WO3 in Pm-3m, -1% biaxial strain in the (001) plane by PET-OMAD-S (machine-learned potential) => softest optical mode frequency at q = 0 (negative if unstable) -222.9 cm⁻¹
Ga4As3Bi in Pmm2, at 8 GPa by PW91 => DOS near EF (about ±0.2 eV) 0.007 states/eV per atom
lutetium gallium nitride (Lu3GaN4) in No. 221 by MACE-MPA-0 (machine-learned potential) => formation enthalpy -1.37 eV per atom
FeCo2 intermetallic in No. 160, +3% (10-10) biaxial strain by SevenNet-l3i5 (machine-learned potential) => atomic volume 12.2 A^3/atom
InGaSbAs in R3m by SevenNet-0 (machine-learned potential) => formation enthalpy -0.20 eV per atom
2H-WSe2 in No. 194 by DFT (LDA) => atomic volume 19.5 A^3/atom [measured: volume 20.26 Å³/atom (diffraction)]
MoCu intermetallic in No. 166 by DFT-PBEsol => elastic stiffness c44 72.83 GPa
indium yttrium aluminum nitride (InYAl2N4) in No. 156 by DFT-PBE => electron band mass 0.21 mₑ